DFT results

Calculations on trigonal Mo2S5SeW in P3m1 with GFN1-xTB (tight binding) (remark: doubtful: it relaxed to a cell whose proportions differ from the given one's by over 8%) yield an average volume per atom of 17.5 Å^3/atom.
Calculations on Al2GaB2P5 in Cm (+4.5% uniaxial strain along [010]) with HSE06 yield an average volume per atom of 17.0 Å^3/atom.
In experiments on unstrained MnSiO3 (P-1), the volume is 11.60 Å³/atom (diffraction). With r2SCAN, we obtain for rhombohedral manganese(II) metasilicate (MnSiO3) in R-3 (+1.6% (0001) biaxial strain) an average volume per atom of 9.6 Å^3/atom.
With MACE-MPA-0 (machine-learned potential), we obtain for VMnAl2 in Imm2 an average volume per atom of 12.7 Å^3/atom.
Calculations on rhombohedral Cu2In in R3m with r2SCAN yield an average volume per atom of 15.6 Å^3/atom.
Calculations on tetragonal Ag2BGaSe4 in I-4 with PBEsol yield an average volume per atom of 21.4 Å^3/atom.
Calculations on tetragonal Ba4O5Pb in I4 with PBEsol yield an average volume per atom of 20.1 Å^3/atom.
Calculations on trigonal HfNbPtS6 in P3m1 with rVV10 yield an average volume per atom of 20.8 Å^3/atom.
With PBEsol, we obtain for hexagonal AlCaLi in P-62m an average volume per atom of 24.6 Å^3/atom.
With Stillinger-Weber (force field), we obtain for orthorhombic S3Te4Zn7 in Imm2 an average volume per atom of 24.7 Å^3/atom.
With vdW-DF3-opt2, we obtain for trigonal GeSnTe3 in P-31m an average volume per atom of 31.5 Å^3/atom.
Calculations on monoclinic Cd2CsKOSe2 in Cm with LDA yield an average volume per atom of 25.6 Å^3/atom.
With PBEsol, we obtain for Na2AcLuSe4 in P2/m an average volume per atom of 26.9 Å^3/atom.
With PET-OMAD-S+D3(BJ) (machine-learned potential), we obtain for rhombohedral Cd2S3TeZn2 in R3m an average volume per atom of 23.1 Å^3/atom.
Calculations on Ga2Te5 in I4/m with PET-MAD-S 1.6 (machine-learned potential) yield an average volume per atom of 32.4 Å^3/atom.
Experiment gives ZrC (Fm-3m) a volume of 12.98 Å³/atom (298 K, diffraction). Calculations on rock-salt ZrC in Fm-3m with PET-MAD-S 1.6 (machine-learned potential) yield an average volume per atom of 13.2 Å^3/atom.
Calculations on tetragonal Ir3PtSi4 in P4/mmm with r2SCAN yield an average volume per atom of 13.4 Å^3/atom.
Calculations on monoclinic BGa2InSb4 in Pm (+3% (001) biaxial strain) with r2SCAN yield an average volume per atom of 28.8 Å^3/atom.
With PBEsol, we obtain for monoclinic Br4Cl2HfTl2 in C2/m an average volume per atom of 29.9 Å^3/atom.
With PBEsol, we obtain for tetragonal MgSe2Zn in P-4m2 (at p = 2 GPa) an average volume per atom of 23.4 Å^3/atom.
In the lab, unstrained Bi2Te3 (R-3m) shows a volume of 33.95 Å³/atom (diffraction). Calculations on alpha-bismuth(III) telluride (-3% uniaxial deformation along [11-20]) with SevenNet-l3i5+D3(BJ) (machine-learned potential) yield an average volume per atom of 33.3 Å^3/atom.
With HSE12, we obtain for monoclinic CoCuPt2 in C2/m an average volume per atom of 14.0 Å^3/atom.
With r2SCAN, we obtain for tetragonal Hf3Pd2Ti in P4mm an average volume per atom of 18.4 Å^3/atom.
In the lab, unstrained CuAlSe2 (I-42d) shows a volume of 21.54 Å³/atom (diffraction). Calculations on tetragonal copper aluminium diselenide (CuAlSe2) in P4_2/m (+1.5% (001) biaxial strain) with PBEsol yield an average volume per atom of 25.4 Å^3/atom.
Calculations on SiGe in Imm2 with r2SCAN yield an average volume per atom of 21.3 Å^3/atom.
Calculations on trigonal Ir2Sn2Zn in P-3m1 with PBEsol yield an average volume per atom of 17.9 Å^3/atom.
Calculations on monoclinic Se3Ta2 in P2_1/m with r2SCAN+SOC yield an average volume per atom of 20.4 Å^3/atom.
Calculations on tetragonal CdCsNaS2 in I-4m2 with PET-OMAD-S (machine-learned potential) yield an average volume per atom of 27.0 Å^3/atom.
Calculations on cubic BaMgNa2 in Fm-3m with HSE06 yield an average volume per atom of 38.5 Å^3/atom.
Calculations on tetragonal Mo5Sb2Ti in P-4m2 with r2SCAN yield an average volume per atom of 16.5 Å^3/atom.
With rVV10, we obtain for rhombohedral Bi2S2Se in R-3m an average volume per atom of 27.9 Å^3/atom.
Calculations on rhombohedral BiO6ScZn2 in R3 with SevenNet-0 (machine-learned potential) yield an average volume per atom of 12.2 Å^3/atom.